DFT results

Ta₄HfC₅ [C2/m, monoclinic] was studied in AM05, where its density of states within about 0.2 eV of the Fermi energy equals 0.271 states/eV per atom.

Within r2SCAN+rVV10, Ru substituting for Ir in Cr3Ir [Pm-3n] (12.5% Ru) is found to have a density of states within about 0.4 eV of the Fermi energy of 1.306 states/eV per atom.

Within PBE+D3, a (001) slab of AlGaS₃ [C2/m, monoclinic] (20.3 Å thick layer) is found to have an electron affinity χ of 4.92 eV.

In the lab, bulk Ni (Fm-3m) shows a band gap of 0 eV (a metal, no gap). A (110) slab of fcc Ni (9.9 Å thick layer) was studied in DFT-LDA, where its calculated energy gap equals 0.00 eV.

A neutral Al vacancy in wurtzite AlP [P63mc] (36-atom cell) was studied in r2SCAN meta-GGA (remark: doubtful: the moment doesn't fit the electron count, so bands are partly filled on this k-mesh), where its total spin moment per cell equals 1.5 Bohr magnetons and its largest single-site spin moment (m_max) equals 0.282 Bohr magnetons.

A sheet of SnPtS4 [P2/m] (2 layers) was studied in HSE06@PBE, where its ionization potential equals 6.71 eV.

Within DFT (PBEsol), a (100) slab of GaMgN [P4/nmm, tetragonal] (4.8 Å thick layer) is found to have a density of states within about 0.2 eV of the Fermi energy of 0.151 states/eV per atom.

Within PET-MAD-S 1.6 (machine-learned potential), TaHfSi₄ [P2₁/m, monoclinic] is found to have a bulk elastic modulus of 147 GPa.

Experiment gives SiO2 (amorphous) a mean surface energy of 0.259 J/m² (296 K, surface in air, HF solution calorimetry). A (001) slab of alpha-cristobalite SiO₂ (5.2 Å thick layer) was studied in PBE+D3 (remark: doubtful: it includes the strain energy of another functional's geometry), where its surface energy σ equals 2.14 J/m².

A tin atom occupying a gallium lattice site in CuAu-ordered InGaSb₂ (12.5% Sn doping) was studied in DFT (PBE), where its calculated occupied-unoccupied gap equals 0.000 eV.

TiHfSrBaO₆ [Pmm2, orthorhombic] was studied in DFT (PBEsol) (remark: doubtful), where its harmonic average of the effective mass of holes over crystal directions equals 1.264 m_0.

A (110) slab of CaF2-type NiSi₂ (3.8 Å thick layer) was studied in MACE-MPA-0 (machine-learned potential), where its surface energy σ equals 1.25 J/m².